Computed values

1. zinc-blende ZnS (space group F-43m), (110) surface, 9.5 Å film: DFT-LDA IP 6.2 eV; vs expt.: ionisation energy = 7.5 eV ((110) face, photoemission)
2. PSi7 (space group Amm2), middle impurity pair: r2SCAN meta-GGA (remark: doubtful: it includes the strain energy of another functional's geometry) pair interaction energy (negative = attractive) 0.086 eV